[PET-MAD-S 1.6 (machine-learned potential)] Cu₃Ag (space group P6̄m2, #187) (remark: without LO-TO splitting): highest zone-center phonon frequency = 238 cm-1
[r2SCAN] Rb₄RuO₄ (space group C2/m, #12) (remark: without LO-TO splitting): highest zone-center phonon frequency = 691 cm-1
[r2SCAN] K₂CuCl (space group Cmcm, #63), in the K₂CuBr lattice (remark: doubtful: a control may not isolate what it is meant to, or may not be quite as described; without LO-TO splitting): highest zone-center phonon frequency = 221 cm-1
[SCC-DFTB (tight binding)] hexagonal diamond silicon (space group P6₃/mmc, #194), under biaxial strain of +1.5% in the (0001) plane, other dimensions fixed (remark: without LO-TO splitting): highest zone-center phonon frequency = 500 cm-1; vs experiment: unstrained Si (4-layer polytype, P63/mmc): highest zone-centre phonon = 516 cm⁻¹ (powder, Raman at room temperature)
[HSE06] Ta₄CuAu₂ (space group Cmmm, #65), in the Ta₄CuNi₂ lattice (remark: without LO-TO splitting): highest zone-center phonon frequency = 372 cm-1
[r2SCAN] TaRuFeZn (space group F-43m) (remark: without LO-TO splitting): highest zone-center phonon frequency = 225 cm-1
[PBEsol] CuAlHf₂O₆ (space group R3, #146), 8 GPa (remark: without LO-TO splitting): highest zone-center phonon frequency = 738 cm-1
[PET-OMat-S (machine-learned potential)] Sn₄S₇Te (space group R3m, #160) (remark: without LO-TO splitting): highest zone-center phonon frequency = 292 cm-1
[PBEsol] Mg₂ZnN₂ (space group C2/m, #12) (remark: without LO-TO splitting): highest zone-center phonon frequency = 667 cm-1
[r2SCAN] Li₃POSe₃ (space group Cm, #8) (remark: without LO-TO splitting): highest zone-center phonon frequency = 911 cm-1
[r2SCAN] AlGa3TiO8 (space group Cm) (remark: without LO-TO splitting): highest zone-center phonon frequency = 816 cm-1
[SevenNet-l3i5 (machine-learned potential)] scheelite-type lutetium orthovanadate (space group I4₁/a, #88), 20 GPa (remark: without LO-TO splitting): highest zone-center phonon frequency = 841 cm-1; vs experiment: LuVO4 (I41/a) at ambient pressure: highest zone-centre phonon = 830 cm⁻¹ (Raman)